DFT-LDA predicts that hexagonal NbSnS2Se2 (space group No. 187) (pressure: 2 GPa) has a D(E) averaged from about 0.2 eV below to about 0.2 eV above EF of 0.545 states/eV per atom.

DFT-LDA predicts that cubic LiBeP (space group No. 216) has a hole eff. mass (directional harmonic avg.) of 0.255 m_0, a Voigt–Reuss–Hill shear modulus of 63.54 GPa, a Young's modulus (Voigt–Reuss–Hill average) of 152.1 GPa, a stiffness matrix element C11 of 173.8 GPa and a stiffness matrix element C12 of 38.61 GPa.

HISS gives B2 CoFe a total magnetic moment per atom of 2.5 μB per atom. As measured, it has a saturation moment per atom of 2.42 μB (magnetization).

DFT (r2SCAN) gives fcc gold (uniaxially strained by +3% along [001]) (remark: doubtful: the k-mesh, or the interpolation on it, may be too coarse) an E(ε) − E(0) of 0.833 meV/atom.